[HISS+SOC] Ga4P3Sb (R3m): calculated Eg^dir = 0.559 eV
[DFT (r2SCAN)] Cs2SrCdBr6 (Fm-3m): calculated Eg^dir = 3.721 eV
[hybrid DFT (HSE06)] B3PAsSb (Imm2), at 3 GPa: calculated Eg^dir = 1.207 eV
[hybrid DFT (HSE06)] MgCd3O4 (I4/mmm): calculated Eg^dir = 2.639 eV
[MVS] In3AlPAs3 (R3m), +1.5% [1-100] uniaxial strain: calculated Eg^dir = 1.666 eV
[r²SCANh] wolframite-type MgWO4, biaxially strained by +2% in the (001) plane: calculated Eg^dir = 4.772 eV [expt.: unstrained MgWO4 (wolframite, monoclinic, P2/c): band gap 4.06 eV]
[hybrid DFT (HSE06)] InAlB2N4 (Pm), on the lattice of GaAlB2N4: calculated Eg^dir = 4.080 eV
[HISS+SOC] LiBiF6 (P312): calculated Eg^dir = 6.679 eV
[B3PW91] TaCoCuAl (F-43m): calculated Eg^dir = 1.643 eV
[hybrid DFT (HSE06)] KNaZn2P2 (P4mm): calculated Eg^dir = 1.520 eV
[HSE06+D3] Li4NI (P4/nmm): calculated Eg^dir = 1.314 eV
[DD-PBE0] CaSnO3 (Cmcm): calculated Eg^dir = 4.824 eV
[DD-PBE0] LiZrPtGa (F-43m), biaxially strained by +4.5% in the (001) plane: calculated Eg^dir = 1.752 eV
[SCAN] half-Heusler TiPtGe, +1% [111] uniaxial strain: calculated Eg^dir = 1.959 eV
[hybrid DFT (HSE06)] Hg3Cd2Se5 (R3m): calculated Eg^dir = 0.308 eV
[MVS] MgGeSe2 (P63mc), constrained to the MgGeS2 lattice: calculated Eg^dir = 2.347 eV
[SCAN+rVV10] Y2ScGaN4 (Pmmm), constrained to the Y2ScInN4 lattice: calculated Eg^dir = 0.718 eV
[DFT (r2SCAN)] K5BrI4 (I4/mmm): calculated Eg^dir = 4.528 eV
[hybrid DFT (HSE06)] α-PbO2-type SnO2, biaxially strained by +0.8% in the (001) plane: calculated Eg^dir = 3.042 eV [expt.: SnO2 (Pbcn): band gap 3.74 eV (film, optical transmission)]
[hybrid DFT (HSE06)] InGaN2 (R3m), at 16 GPa: calculated Eg^dir = 1.593 eV [expt.: In0.5Ga0.5N (alloy, wurtzite, P63mc): band gap 1.75 eV (film, 295 K, optical absorption)]
[hybrid DFT (HSE06)] NaMg4SbBi2 (P4/mmm): calculated Eg^dir = 0.799 eV
[DFT-PBEsol] wurtzite BeS, biaxially strained by -0.75% in the (11-20) plane: calculated Eg^dir = 4.978 eV
[hybrid DFT (HSE06)] Pb3SeTe2 (Immm): calculated Eg^dir = 0.952 eV
[hybrid DFT (HSE06)] In2GaAlAs4 (I-4): calculated Eg^dir = 1.197 eV
[HISS+SOC] InGaSTe (P-3m1): calculated Eg^dir = 0.437 eV
[hybrid DFT (HSE06)] Mg2Zn3S4Te (R3m): calculated Eg^dir = 1.166 eV
[hybrid DFT (HSE06)] InAsO4 (Cmcm): calculated Eg^dir = 3.595 eV
[hybrid DFT (HSE06)] In4GaN5 (Immm): calculated Eg^dir = 1.054 eV [expt.: Ga0.2In0.8N (alloy, P63mc): band gap 0.98 eV (film, 10 K, photoluminescence)]
[SCAN] CaMg3P2N6 (P1): calculated Eg^dir = 4.433 eV
[DD-r²SCANH+SOC] KAsF6 (R-3): calculated Eg^dir = 12.63 eV
[sX-LDA] ZrSn2S3Se3 (P3m1): calculated Eg^dir = 1.661 eV
[MS-PBEl] CsMgSbBr6 (P312): calculated Eg^dir = 3.267 eV